Calculated properties

When Ga₂GeTe (#122) (+2% biaxial strain in the (001) plane) is calculated with PBEsol+SOC, the calculated band gap is 0.00 eV.

We ran r2SCAN+rVV10 on Y₂MgGeO₆ (#148) and found that its calculated band gap is 5.75 eV.

When PdGaO2 (R-3m) is calculated with HSE06 hybrid DFT, the calculated band gap is 0.00 eV.

We ran HSE06 hybrid DFT on silver iron sulfide (#82) and found that its calculated band gap is 1.91 eV. When AgFeS2 (I-42d) is measured, the band gap is 0.88 eV (nanostructure, optical measurements on nanowire ensembles).

When GaAgP₂Se₆ (#5) is calculated with DFT-LDA, the calculated band gap is 0.26 eV. In experiments on GaAgP2Se6 (α, orthorhombic, Pbca), the band gap is 2.6 eV.

When ScInCu₂Se₃S (#1) is calculated with HSE12s, the calculated band gap is 2.16 eV.

When Cd₂MgPClI₂ (#6) is calculated with DD-r2SCANH, the calculated band gap is 3.16 eV.

We ran HSE12 on Au₂CaGeS₂Se₂ (#5) and found that its calculated band gap is 2.24 eV.

We ran DFT (PBEsol) on SrNiSn2Ge (I4mm) and found that its calculated band gap is 0.00 eV.

When Cd₃MgS₂Te₂ (#42) is calculated with LDA+U, the calculated band gap is 0.78 eV.

We ran optB86b-vdW on Ca₂PSb₂ (#71) and found that its calculated band gap is 0.00 eV.

We ran r2SCAN meta-GGA on alpha-cristobalite silicon dioxide (+2% biaxial strain in the (110) plane, other dimensions held) and found that its calculated band gap is 6.27 eV. Measurements on unstrained SiO2 (phase not stated) find a band gap of 9.0 eV (300 K).

When Hf₄AlN₄ (#87) is calculated with DFT-LDA, the calculated band gap is 0.00 eV.

When Zr₃Zn (#59) (on the lattice of MgZr3) is calculated with SCAN, the calculated band gap is 0.00 eV.

We ran HSE06 hybrid DFT on Mo2Sn3Ge (Fmm2) and found that its calculated band gap is 0.00 eV.

When Rh₂MoZr₃ (#123) is calculated with HSE06 hybrid DFT, the calculated band gap is 0.00 eV.

When Ga₂TeSe (#166) is calculated with HSE06 hybrid DFT, the calculated band gap is 0.00 eV. In experiments on GaTe0.5Se0.5 (alloy, monoclinic, C2/m), the band gap is 1.8 eV (nanostructure, photoluminescence).

We ran TASK on YRbSe₂ (#166) (on the lattice of RbScSe2) and found that its calculated band gap is 2.85 eV.

When BeHg₆S₂Se₅ (#160) is calculated with vdW-DF2, the calculated band gap is 0.00 eV.

When NiRuY₄ (#97) is calculated with DFT-LDA, the calculated band gap is 0.00 eV.

When TlLi₂P (#225) is calculated with HSE06 hybrid DFT (remark: doubtful: the gap is so narrow that the bands may be crossed or inverted), the calculated band gap is 0.14 eV.

We ran HSE06 hybrid DFT on Ga4N2PAs (P-42m) and found that its calculated band gap is 0.00 eV.

We ran DD-RSH-CAM+SOC on TiMg₆O₈ (#225) and found that its calculated band gap is 7.87 eV.

When WZ indium(III) arsenide (-4.5% biaxial strain in the (0001) plane) is calculated with LDA (VWN), the calculated band gap is 0.00 eV. As measured, InAs (wurtzite, P63mc) has a band gap of 0.44 eV (nanostructure, 300 K, polarized photocurrent spectroscopy).

When AlGa₂N₃ (#156) is calculated with QSGW, the calculated band gap is 4.53 eV. Measurements on AlGa2N3 (alloy, P63mc) find a band gap of 4.09 eV (film, photoluminescence peak).

We ran SCAN0 on CaC2-type strontium dicarbide and found that its calculated band gap is 3.92 eV.

We ran HISS on Zr2InAl (P4/mmm) and found that its calculated band gap is 0.00 eV.

We ran HSEsol on GeSi₇ (#115) and found that its calculated band gap is 1.03 eV.

We ran TM on Cu3Au-type Ni₃Mn (+1.6% biaxial strain in the (001) plane, other dimensions held) and found that its calculated band gap is 0.00 eV. In experiments on unstrained Ni3Mn (ordered fcc, Pm-3m), the band gap is 0 eV (metallic, no gap).

We ran r2SCAN+SOC on Pt₃Ir₅ (#123) and found that its calculated band gap is 0.00 eV.

When CdHg₃S₂Se₂ (#35) (on the lattice of Hg3ZnS2Se2) is calculated with B1WC (remark: doubtful: the gap is so narrow that the bands may be crossed or inverted), the calculated band gap is 0.12 eV.

When NiCoRuW (#47) is calculated with HSE06 hybrid DFT, the calculated band gap is 0.00 eV.